DFT results

When CrIrCoPb(110) surface (F-43m) (6.7-Å-thick slab) is calculated with DFT-PBE (remark: doubtful), the WF is 4.15 eV.
We ran SevenNet-0 (machine-learned potential) on Ti5TaAl2C4 (P3m1) and found that its elastic stiffness constant C44 is 65.48 GPa and its VRH Poisson's ratio is 0.297.
We ran PET-OMat-S (machine-learned potential) on a neutral Br vacancy defect (site 2 of 2) in ordered RuCl1.5Br1.5 (Amm2) (32-atom supercell, elemental reference states) (remark: doubtful: it includes the strain energy of another functional's geometry) and found that its formation energy E_f is 2.19 eV.
We ran DFT-PBEsol on a neutral Ge vacancy (site 1 of 2) in GeSi2N4 (Pm) (42-atom cell) (remark: doubtful: the moment doesn't fit the electron count, so bands are partly filled on this k-mesh) and found that its net μ_spin per cell is 3.778 μB and its maximum local spin moment is 0.686 μB.
When B1 aluminium nitride(110) surface (22.9-Å-thick slab) is calculated with PBE+D4 (remark: doubtful: it includes the strain energy of another functional's geometry), the E_surf is 3.75 J/m^2.
We ran AM05 on a neutral N vacancy (site 4 of 4) in alpha-Si3N4 (P31c) (28-atom cell) and found that its theoretical largest energy gap near the Fermi level is 2.818 eV and its theoretical HOMO-LUMO gap is 0.000 eV. When undoped Si3N4 (P31c) is measured, the optical gap is 5.6 eV (powder, diffuse reflectance edge).
We ran DFT-PBE on Mg17La2 (P63/mmc) and found that its formation energy is -0.08 eV per atom.
When Te substituting for Se (4-fold site) in Ti3Se4 (P63/m) (1 in 16) is calculated with DFT-PBEsol, the substitution energy E_sub is 0.85 eV.
We ran DFT-r2SCAN on WSiO4(110) surface (I41md) (4.3-Å-thick slab) and found that its E_surf is 0.96 J/m^2.
When ordered Na0.5Li0.5Se0.5S0.5 (P3m1) is calculated with revPBE, the formation energy is -0.86 eV per atom.
We ran optB88-vdW on ordered In0.5Al0.5As0.5Sb0.5(11-20) surface (R3m) (4.3-Å-thick slab) (remark: doubtful: it includes the strain energy of another functional's geometry) and found that its E_surf is 0.43 J/m^2.
We ran DFT-PBEsol on Na2SeO3 (disodium selenite) (P321) (remark: doubtful) and found that its formation energy is -1.46 eV per atom. As measured, Na2SeO3 (P21/c) has a formation enthalpy of -959.62 kJ/mol (single crystal, 298.15 K, solution calorimetry).
We ran DFT-r2SCAN on ordered Ge0.5Si0.5O2 (Pmmm) and found that its theoretical band gap is 3.73 eV.
When ScInO3(11-20) surface (R3c) (10.8-Å-thick slab) is calculated with SevenNet-l3i5 (machine-learned potential), the E_surf is 1.25 J/m^2.
We ran DFT (LDA) on InGaNAs(11-20) surface (R3m) (3.6-Å-thick slab) and found that its E_surf is 0.14 J/m^2.
When the (100) surface of Ti2CN (Pmmn) (9.0 Å film) is calculated with optB88-vdW, the WF is 3.90 eV.
We ran SevenNet-0+D3(BJ) (machine-learned potential) on CaHfO2F2(11-20) surface (R3m) (3.7-Å-thick slab) and found that its E_surf is 0.87 J/m^2.
We ran DFT (LDA) on a sheet of Hf3TiS8 (P2/m) (1 layer) and found that its E_vac − E_CBM is 5.73 eV.
When TiNiGeSi (Pmn21) is calculated with DFT-PBEsol, the formation energy is -0.49 eV per atom.
When neutral Ba on the In site in BaIn2SiGe (I4mm) (25-atom supercell, elemental reference states) is calculated with DFT-PBEsol (remark: doubtful), the formation energy E_f is 0.04 eV.
We ran DFT-r2SCAN on AlBNP(11-20) surface (P3m1) (11.1-Å-thick slab) and found that its E_surf is 1.38 J/m^2.
When a neutral Te vacancy defect (next to 3 Ga) in Ge2SbGaTe5 (P3m1) (36-site supercell) is calculated with DFT (LDA), the density of states N(E) averaged over approximately EF ± 0.4 eV is 0.302 states/eV per atom.
We ran RPBE+D3 on EuGe2-type strontium digermanide(11-20) surface (10.3-Å-thick slab) and found that its WF is 3.41 eV.
We ran PET-OMat-S (machine-learned potential) on rock-salt lanthanum monosulphide(001) surface (Fm-3m) (17.4-Å-thick slab) and found that its E_surf is 0.51 J/m^2.
We ran DFT-PBEsol on ordered Ta0.5Nb0.5WSO3 (Cm) (remark: doubtful: the cell and its end members may not have kept one structure) and found that its energy relative to the composition-weighted average of TaNbW2O8 and TaNbW2S8 in their Cmm2 forms is 142.9 meV per atom.
We ran HSE06@PBE on ordered Hf0.5Zr0.5O2(010) surface (P21/m) (5.4-Å-thick slab) and found that its theoretical lowest direct bandgap is 4.931 eV.
When Y at the La position (12-fold site) in orthorhombic lanthanum dititanate (Cmc21) (substitution level 1/8) is calculated with DFT-PBE (remark: doubtful: it includes the strain energy of another functional's geometry), the substitution energy E_sub is -0.40 eV.
When ordered Cd0.5Zn0.5S0.5Se0.5(11-20) surface (P3m1) (4.1-Å-thick slab) is calculated with PW91, the VBM depth below vacuum is 6.17 eV.
When KScHf2O6 (Pmm2) is calculated with PW91, the theoretical band gap is 3.62 eV.
When Tl3SbS3 (R3m) is calculated with DFT-r2SCAN, the length of lattice vector a is 9.683 Å and the lattice constant c is 7.507 Å. As measured, it has a = 9.519, c = 7.364 Å (diffraction).
When YScIn2N4(010) surface (Cm) (6.6-Å-thick slab) is calculated with DFT-PBEsol, the theoretical band gap is 0.32 eV.
We ran DFT-PBE on Cu3Au-type PdCu3(111) surface (6.4-Å-thick slab) and found that its mean nearest-neighbour (NN) spacing is 2.592 Å, its geometric slab thickness excluding atomic radii is 4.292 Å and its shortest interatomic distance is 2.575 Å.